Simulation summary

1. SiH3I (space group Pmn2_1, #31): DFT-LDA (remark: without LO-TO splitting) top zone-centre optical mode 2155 cm^-1
2. Na2InGaSe4 (space group I-4, #82): r2SCAN meta-GGA mass density 3.994 g/cm3, average nearest-neighbor distance 2.554 Å, lattice parameter a 6.695 Å, cell length c 10.14 Å, average bond length from Ga to its 4 closest atoms 2.410 Å, average bond length from In to its 4 closest atoms 2.593 Å
3. V2NbSi2 (space group P4/mbm, #127): DFT (PBEsol) calculated energy gap 0.00 eV
4. Pt3Ag2 (space group P-3m1): SevenNet-l3i5 (machine-learned potential) volume per atom 16.4 Å3/atom
5. LiAuAs2 (space group C2/m, #12): DFT (PBEsol) bulk modulus K 34 GPa
6. chalcopyrite AgInSe2 (space group I-42d), -4.5% uniaxial strain along [110]: r2SCAN meta-GGA (remark: without LO-TO splitting) top zone-centre optical mode 210 cm^-1 [expt.: unstrained AgInSe2 (I-42d): highest zone-centre phonon = 219 cm⁻¹ (single crystal, polarised far-infrared reflectivity at room temperature)]
7. MoAlO4 (space group Cmmm, #65): r2SCAN meta-GGA lowest q = 0 optical phonon frequency ν_opt (minus sign if imaginary) 154.2 cm^-1
8. KSe (space group P6_3/mmc, #194): PET-OMat-S (machine-learned potential) volume per atom 35.3 Å3/atom